First-principles data

Ti5NbIr6 (Immm) | r2SCAN meta-GGA | bulk modulus: 250 GPa
NbNiMo4 (Cmmm) | r2SCAN meta-GGA | bulk modulus: 229 GPa
ordered Mg0.5Hg0.5S (P3m1) | MACE-MPA-0+D3(BJ) (machine-learned potential) | bulk modulus: 56 GPa
BeSe (P-3m1) | r2SCAN+rVV10 | bulk modulus: 36 GPa; vs measured: BeSe (zinc blende (B3), F-43m): bulk modulus = 92.2 GPa (powder, 300 K)
C6H28N6S6Si2 (P-1) | r2SCAN meta-GGA | bulk modulus: 17 GPa
Zr3Pd (Pm-3n) | r2SCAN meta-GGA | bulk modulus: 119 GPa
CaGd3Se4 (Cmmm) | SevenNet-0 (machine-learned potential) (remark: not the ground state) | bulk modulus: 68 GPa
Sr4AuHg3 (Pmm2) | r2SCAN meta-GGA | bulk modulus: 32 GPa
La2Rh3Cd (R-3m), keeping the La2Rh3Zn lattice | HSE06 hybrid DFT | bulk modulus: 142 GPa
CaSiSeO6 (P312) | SevenNet-l3i5 (machine-learned potential) | bulk modulus: 120 GPa
Co5Si6 (Immm) | r2SCAN meta-GGA | bulk modulus: 220 GPa
GdYO4 (Cm) | MACE-MPA-0 (machine-learned potential) | bulk modulus: 148 GPa